DFT results

r2SCAN+rVV10 predicts that NaCl-type lithium iodide has a shear modulus of 15 GPa and a Young's modulus of 37 GPa. In experiments on it, the shear modulus is 10.89 GPa (NaCl structure, polycrystal, 298 K, Voigt-Reuss-Hill average of single-crystal constants, from single-crystal elastic constants) and the Young's modulus is 27.45 GPa (NaCl structure, polycrystal, 298 K, Voigt-Reuss-Hill average of single-crystal constants, from single-crystal elastic constants).
DFT (r2SCAN) predicts that monoclinic LiVTe2 [#12] has a shear modulus of 23 GPa and a Young's modulus of 59 GPa.
DFT (r2SCAN) gives orthorhombic MnAs2 [#58] a shear modulus of 48 GPa and a Young's modulus of 118 GPa.
r2SCAN+U+rVV10 gives orthorhombic Ba8CaCdSc2Ru2Mo2O24 [#25] a shear modulus of 83 GPa and a Young's modulus of 210 GPa.
DFT-PBEsol predicts that hexagonal ordered Zr0.5Ti0.5Mn2 [#186] has a shear modulus of 51 GPa and a Young's modulus of 142 GPa.
r2SCAN+rVV10 predicts that Ba5Bi3 [P63/mcm] has a shear modulus of 16 GPa and a Young's modulus of 40 GPa.
DFT (r2SCAN) predicts that orthorhombic Be4SiO3N2 [#36] has a shear modulus of 164 GPa and a Young's modulus of 395 GPa.
DFT (r2SCAN) predicts that tetragonal Sr3Ti2VN6 [#129] has a shear modulus of 52 GPa and a Young's modulus of 138 GPa.
r2SCAN+rVV10 predicts that hexagonal NaMo3Se3 [#176] has a shear modulus of 24 GPa and a Young's modulus of 62 GPa.
r2SCAN+rVV10 gives orthorhombic MgInAsTe [#31] a shear modulus of 19 GPa and a Young's modulus of 50 GPa.
DFT (r2SCAN) gives WMoCr2C4 [R-3m] (no spin) a shear modulus of 145 GPa and a Young's modulus of 382 GPa.
DFT (r2SCAN) predicts that monoclinic Mo2B2O9 [#5] has a shear modulus of 23 GPa and a Young's modulus of 55 GPa.
DFT (r2SCAN) predicts that orthorhombic Os2Si [#62] has a shear modulus of 183 GPa and a Young's modulus of 464 GPa.
DFT (r2SCAN) predicts that orthorhombic Ta4V13Cr3B16 [#47] has a shear modulus of 204.9 GPa and a Young's modulus of 489 GPa.
r2SCAN+U gives monoclinic InVO3 [#9] a shear modulus of 74 GPa and a Young's modulus of 198 GPa.
r2SCAN+U predicts that tetragonal Sr2YFe3O8 [#123] has a shear modulus of 73 GPa and a Young's modulus of 189 GPa.
DFT (r2SCAN) predicts that cubic NiO (nickel(II) oxide) [#225] has a shear modulus of 101 GPa and a Young's modulus of 262 GPa. In experiments on NiO (Fm-3m), the shear modulus is 84 GPa (298 K, fully dense) and the Young's modulus is 231.9 GPa (single crystal, 298 K).
DFT (r2SCAN) gives Ti3Se4 [P63/m] a shear modulus of 41 GPa and a Young's modulus of 98 GPa.
DFT (r2SCAN) gives Ho3Ta5Os8 [Pm-3m] a shear modulus of 98.8 GPa and a Young's modulus of 260 GPa.
DFT (r2SCAN) predicts that orthorhombic K2CrMnH7 [#29] has a shear modulus of 11 GPa and a Young's modulus of 28 GPa.
DFT (r2SCAN) predicts that monoclinic B17C5 [#5] has a shear modulus of 231 GPa and a Young's modulus of 531 GPa.
DFT (r2SCAN) predicts that tetragonal LaCuO2 [#123] has a shear modulus of 59 GPa and a Young's modulus of 156 GPa.
DFT (r2SCAN) gives orthorhombic HfTi2Cr3Ge3 [#38] a shear modulus of 90 GPa and a Young's modulus of 217 GPa.
r2SCAN+rVV10 predicts that monoclinic ordered Mg0.4Cd0.6S [#5] has a shear modulus of 18 GPa and a Young's modulus of 49 GPa.
DFT (r2SCAN) gives orthorhombic VNiSb [#62] a shear modulus of 48 GPa and a Young's modulus of 126 GPa.
DFT (r2SCAN) predicts that V5CrGa3N3 [C2/m] has a shear modulus of 113 GPa and a Young's modulus of 274 GPa.
DFT-PBEsol gives V5Mn4C2 [I4/mmm] a shear modulus of 141 GPa and a Young's modulus of 361 GPa.
DFT (r2SCAN) predicts that KAl2TaO6 [C2/m] has a shear modulus of 132 GPa and a Young's modulus of 321 GPa.
DFT (r2SCAN) gives orthorhombic FeCo2Pt3 [#65] a shear modulus of 94 GPa and a Young's modulus of 246 GPa.
DFT-PBEsol predicts that tetragonal Sc2WOs4IrB2 [#127] has a shear modulus of 145 GPa and a Young's modulus of 373 GPa.
DFT (r2SCAN) gives tetragonal Pa2GeS [#141] a shear modulus of 61 GPa and a Young's modulus of 157 GPa.
DFT (r2SCAN) predicts that tetragonal Ba3RuNb4O15 [#127] has a shear modulus of 89 GPa and a Young's modulus of 227 GPa.